DFT results

PBE predicts that Cs2Se in P63/mmc (1 GPa) has a relative volume change of -6.751 %.
PBEsol gives Ru4GeSi3 in R3 ((0001) biaxial strain, ε = -1%) a strain energy per atom of 3.704 meV atom⁻¹ and a mean in-plane stress σ∥ (positive = tensile) of -4.597 GPa.
EAM (force field) gives TiW4 in Fmmm (+0.8% biaxial strain in the (001) plane) a V/N of 16.4 Å³ per atom.
PBEsol gives Re3MoO12 in P4/mmm a formation energy from the elements of -1.79 eV atom⁻¹.
PBEsol gives BaTaPO2 in P4/mmm a compression modulus of 142 GPa.
PET-MAD-S 1.6 (machine-learned potential) predicts that BaAl4 in I4/mmm (8 GPa) has a V/N of 21.0 Å³ per atom.
PBEsol predicts that Ni2AsBr in P-4m2 has a V/N of 17.8 Å³ per atom.
PBEsol predicts that Mo4S7Se in Cm has a theoretical electronic band gap of 0.69 eV.
MACE-MPA-0+D3(BJ) (machine-learned potential) predicts that Na3GaO3 in C2/m has a formation energy from the elements of -1.83 eV atom⁻¹.
r²SCAN+rVV10 gives Ga5AlSb6 in P3m1 (at 3 GPa) a theoretical electronic band gap of 0.76 eV.
LDA gives In6AlP7 in I-4m2 an average electron effective mass of 0.08 m₀.
PBEsol predicts that WMo2Si6 in C222 has a V/N of 13.3 Å³ per atom.
r2SCAN gives MgCdSe2 in R3m ((10-10) biaxial strain, ε = +1%) a static dielectric constant κ of 8.2.
PBEsol gives Y2InN3 in P-3m1 a V/N of 13.7 Å³ per atom.
SCAN predicts that TiWN2 in R-3m has a N(E) within ~0.2 eV of EF of 0.516 states/eV per atom.
PBE gives Sn3GeO8 in Cm (remark: doubtful: it includes the strain energy of another functional's geometry) a formation energy from the elements of -1.33 eV atom⁻¹.
PBE predicts that InNO4 in P3221 (-1% uniaxial deformation along [11-20]) has a V/N of 10.4 Å³ per atom.
PBE+D3(BJ) gives W2S3Se in P-3m1 a V/N of 18.0 Å³ per atom.
PBE gives SiGe3 in R3m a crystal density of 4.443 g/cc, a mean NN distance of 2.446 Å, an a of 4.021 Å, a unit-cell parameter c of 19.70 Å and a mean bond length between the Si site and its 4 nearest neighbours of 2.446 Å.
Experimentally, ZnS (F-43m) has a volume of 19.09 Å³/atom (diffraction). PBE predicts that zinc-blende ZnS in F-43m has a V/N of 20.1 Å³ per atom.
r2SCAN gives CdHg3Se4 in P-43m (-1% biaxial strain in the (001) plane) a strain energy per atom of 0.653 meV atom⁻¹ and a mean in-plane stress σ∥ (positive = tensile) of -0.361 GPa.
LDA predicts that VSn2S6 in P-3m1 (2 GPa) has a net magnetic moment μ of 0.12 Bohr magnetons per atom.
In experiments on Ge3N4 (phase not stated), the formation enthalpy is -68.2 kJ/mol (298 K). r2SCAN predicts that phenacite-type Ge3N4 has a formation energy from the elements of -0.16 eV atom⁻¹.
PET-OMat-S (machine-learned potential) predicts that W2IrCu in Pmm2 has a V/N of 14.7 Å³ per atom.
HSE06 predicts that MgFBr in P63/mmc (uniaxially strained by +2.4% along [1-100], zero transverse strain) has a theoretical Eg^dir of 5.053 eV.
PBEsol predicts that CaO3 in Pmm2 has a crystal density of 3.423 g/cc, a mean NN distance of 1.964 Å, an a of 3.499 Å, a lattice constant b of 3.784 Å, a unit-cell parameter c of 3.227 Å and a first-shell ⟨d⟩ at the O site of 2.056 Å.
PBE predicts that 2H-CuInO2 in P63/mmc has a frequency of the lowest Γ-point optical mode (negative values denote imaginary frequencies) of 36.33 cm⁻¹.
HSE06@PBE predicts that AlB2P2As in Imm2 (-3% uniaxial strain along [010], other dimensions held) has a theoretical Eg^dir of 1.160 eV.
optB86b-vdW predicts that InAl2P3 in P3m1 has a theoretical Eg^dir of 1.627 eV.
PBE predicts that TiSiN2O in Cc (remark: doubtful: it includes the strain energy of another functional's geometry) has a formation energy from the elements of -1.70 eV atom⁻¹.
PBEsol+U gives cubic perovskite KNiF3 in Pm-3m ((001) biaxial strain, ε = -0.75%) (remark: not the ground state) a frequency of the lowest Γ-point optical mode (negative values denote imaginary frequencies) of 132.8 cm⁻¹.
PBE predicts that GaAl3PAs3 in Cm (+1.6% uniaxial strain along [010]) has a V/N of 23.1 Å³ per atom.